| compound | symmetry | case | theory | remark | result | experimental value |
|---|---|---|---|---|---|---|
| Fe$_3$Co | Cmmm | - | r2SCAN+rVV10 | - | density of states within about 0.4 eV of the Fermi energy 0.449 states/eV per atom; degree of spin polarisation around E$_F$ -40.56 %; largest atomic spin magnetic moment 2.874 Bohr magnetons | - |
| Ni$_3$ZnAl$_2$ | P4/mmm | - | DFT-r2SCAN | - | lattice parameter a 2.864 Å; c-axis lattice parameter 8.542 Å | - |
| NbPd$_{14}$Zn | P4/mmm | neutral V$_{\mathrm{Pd}}$ (site 3 of 5), 32-site supercell | r2SCAN+D3(BJ)-ATM | - | density of states within about 0.4 eV of the Fermi energy 0.939 states/eV per atom | - |
| Rb$_2$LiAs | Cmcm | Mn$_{\mathrm{Li}}$, 1 of 8 replaced | PET-OMat-S (machine-learned potential) | - | energy of substitution 1.20 eV | - |
| RuRhAlSi | F-43m | neutral Ru-on-Al antisite, 32-atom cell | DFT-r2SCAN | - | mean radial shift ⟨Δr⟩ of the defect's first neighbours (negative if inward) 0.049 Å; maximum host-atom displacement Δr$_{max}$ 0.094 Å | - |
| BaSiP$_2$O$_8$ | C2/m | Sn$_{\mathrm{P}}$, 1 of 8 replaced | DFT-r2SCAN | - | net magnetic moment of the simulation cell (spin only) 1 Bohr magnetons; largest atomic spin magnetic moment 0.581 Bohr magnetons | - |
| ordered Ge$_{0.75}$Si$_{0.25}$ | Pm | neutral V$_{\mathrm{Si}}$ (site 4 of 4), silicon-rich, 64 atoms/cell | r2SCAN+rVV10 | doubtful | defect formation enthalpy ΔH$_f$ 3.00 eV | - |
| CdAs2 | P21/c | (001) surface, 8.2 Å film | DFT (LDA) | - | calculated bandgap energy 0.41 eV | bulk CdAs2 (I4122): band gap = 0.99 eV (300 K, optical absorption) |
| Rh$_4$Co | R-3m | (10-11) slab, 4.6 Å thin film | BEEF-vdW | doubtful: it includes the strain energy of another functional's geometry | surface formation energy 2.25 J m-2 | - |
| Pt$_5$AgZn$_6$ | Cmmm | (010) slab, 18.0 Å thin film | DFT-HSE06 | doubtful: it includes the strain energy of another functional's geometry | surface formation energy 1.61 J m-2 | - |
| La4PdAg3 | Pmm2 | neutral Ag vacancy (site 3 of 3), 32-atom cell, from the pure elements | DFT-HSE06 | doubtful: it includes the strain energy of another functional's geometry | defect formation enthalpy ΔH$_f$ 1.15 eV | - |
| SrScIn | P4/nmm | (100) slab, 9.8 Å thin film | DFT-PBEsol | - | density of states within about 0.2 eV of the Fermi energy 0.881 states/eV per atom | - |